Mo7Ta (Cmmm) by PET-OMAD-S (machine-learned potential) → volume 15.6 Å3/atom
BiCsF6K2 (R3) by HSE06+BSE → exciton binding energy (lowest direct state) 2.010 eV, lowest optically allowed excitonic transition energy 4.356 eV, n_BSE(589 nm) 1.633
Se2TaTe2W (P3m1), (0001) plane strained biaxially by +1%, remaining dimensions unchanged by rVV10 → average DOS within approximately ±0.2 eV of the Fermi level 0.533 states/eV per atom, strain-induced change in total energy 2.441 meV per atom, average in-plane stress (σxx + σyy)/2 (tensile > 0) 1.577 GPa
theta-Al2O3, under 1.5 GPa by rigid-ion Morse (force field) → volume 8.9 Å3/atom; vs experiment: Al2O3 (C2/m) at ambient pressure: volume = 9.37 Å³/atom (diffraction)
Al2Ba2Ga2S3Se5 (P1) by PBEsol → hole effective mass mh* harmonically averaged over directions 0.622 mₑ, isotropic shear modulus μ (Hill approximation) 17.25 GPa, Young's modulus (Voigt–Reuss–Hill average) 43.79 GPa, frequency of the highest optical mode at Γ in the computed cell 446.1 cm^-1, mixing enthalpy with respect to P4/nbm BaGaAlS4 and P4/nbm BaGaAlSe4 5.290 meV per atom, Hill-averaged Poisson ratio 0.269
CdHgSe4Zn2 (P3m1), +2.25% [11-20]/[1-100] shear strain by HSE06 → calculated band-gap energy 1.02 eV
AsBe2Na2P (P-6m2) by N12 → calculated band-gap energy 1.12 eV
AgLaO2 (P6_3/mmc) by HSE06 → calculated minimum direct energy gap 4.351 eV